crystal & space group & case & method & remark & result & experiment \\
\hline
CdZnSSe & Pmm2 & +1.6% uniaxial strain along [001] & PET-MAD-S 1.6 (machine-learned potential) & - & cell volume per atom 24 Å3/atom & - \\
SrCaCd4Sb4 & P-3m1 & - & DFT-PBEsol & - & lattice parameter a 4.673 Å; c-axis lattice parameter 15.23 Å; density 6.137 g/cm^3; average nearest-neighbor distance 2.946 Å; shortest Ca–neighbor distance in the first coordination shell 3.218 Å; longest Ca–X distance (X = first-shell neighbor) 3.218 Å & - \\
InTe (indium monotelluride) & - & isolated sheet, +1% biaxial strain in its plane & DFT-PBE & - & calculated VBM–CBM gap 1.2 eV & - \\
wurtzite InN & P63mc & - & PET-MAD-S 1.6 (machine-learned potential) & - & cell volume per atom 16 Å3/atom & volume 15.39 Å³/atom (diffraction) \\
Mg2STe & R3m & - & RPBE & - & C33 66.45 GPa; C44 12.55 GPa; Poisson's ratio (Voigt–Reuss–Hill average) 0.319; speed of sound (longitudinal, polycrystalline) 4.434 km/s; S-wave velocity of the polycrystalline material 2.284 km/s; Debye characteristic temperature from elastic data 245.5 K & - \\
CaO₆SnZr₂ & Pmm2 & - & DFT-PBE & - & cell volume per atom 15 Å3/atom & - \\
Na₃VO₄ (sodium orthovanadate) & Pmn2₁ & - & PBE+U & - & lattice parameter a 7.129 Å; lattice constant b 6.166 Å; c-axis lattice parameter 5.642 Å & - \\
TaW & Cmmm & +2.4% biaxial strain in the (001) plane, other dimensions held & EAM (force field) & without LO-TO splitting & highest optical phonon frequency at Γ 186 cm^-1 & - \\